Computed values

When La₂ScLuO₆ (lanthanum scandium lutetium oxide) in Pm, no. 6 ([001] axis strained uniaxially by +0.5%) is calculated with PBE, the strain energy is 0.106 meV atom⁻¹ and the uniaxial stress σ (positive in tension) is 0.591 GPa. When Cu₂GaAlO₄ (copper gallium aluminum oxide) in P2/m, no. 10 is calculated with PBEsol (remark: without LO-TO splitting), the ω_max(Γ) is 729 1/cm. When zinc-blende HgSe in F-43m (+1.2% biaxial strain in the (111) plane) is calculated with PBE, the calculated VBM–CBM gap is 0.00 eV. When unstrained HgSe (F-43m) is measured, the band gap is 0.0 eV (zero-gap material). We ran optB88-vdW on NaInBr₄ (sodium indium bromide) in P3m1, no. 156 ([11-20] axis strained uniaxially by -1.5%) and found that its lowest optical-branch frequency at the BZ center (negative for an imaginary mode) is 28.30 1/cm. We ran Tersoff (force field) on Ge1 Si1 in R-3m, no. 166 ((0001) plane strained biaxially by +1%, remaining dimensions unchanged) (remark: without LO-TO splitting) and found that its ω_max(Γ) is 494 1/cm. When Si0.5Ge0.5 (diamond-type random alloy, Fd-3m) is measured, the highest zone-centre phonon is 490 cm⁻¹ (film, 300 K, Raman scattering). When NaSnS₂ (sodium tin sulfide) in Imma, no. 74 is calculated with PBEsol, the volume per atom is 21.4 A^3/atom. We ran PBE+D3(BJ) on SbSI in Pnma (+2.25% uniaxial strain along [001]) and found that its m_e* is 0.34 m_e. When Pd₂Au intermetallic in Immm, no. 71 is calculated with PBEsol+SOC, the density of states within about 0.2 eV of the Fermi energy is 1.246 states/eV per atom. When Al4 S1 Se3 in P3m1, no. 156 (in the Ga₄Se₃S lattice) is calculated with r2SCAN+D4, the calculated VBM–CBM gap is 1.33 eV. When Ru5CuAl6 in Cmmm (-3.6% uniaxial strain along [001], other dimensions held) is calculated with PBEsol (remark: doubtful), the strain energy is 18.69 meV atom⁻¹. We ran rev-vdW-DF2 on CrTaTe₄ (chromium tantalum telluride) in P2/m, no. 10 and found that its density is 7.739 g/cm3, its average nearest-neighbor distance ⟨d_NN⟩ is 2.726 Å, its a-axis length is 6.424 Å, its b lattice parameter is 3.731 Å, its cell length c is 6.655 Å and its ∠(a, c) of the conventional cell is 90.10 degrees. When RuFeS4 in P2/m (+1.5% biaxial strain in the (010) plane) is calculated with GW (G0W0@PBEsol), the calculated minimum direct band gap is 1.010 eV.